Computed values

Formula, Symmetry, Case, measured, Functional, Cell volume per atom [Å3/atom]
NiRu₇, "Im3̄m, cubic", -, -, GFN1-xTB (tight binding), 14.7
delta3-molybdenum mononitride, -, ε_biax = -2% in the (0001) plane, unstrained MoN (P63mc): volume 10.01 Å³/atom (diffraction), DFT-LDA, 9.4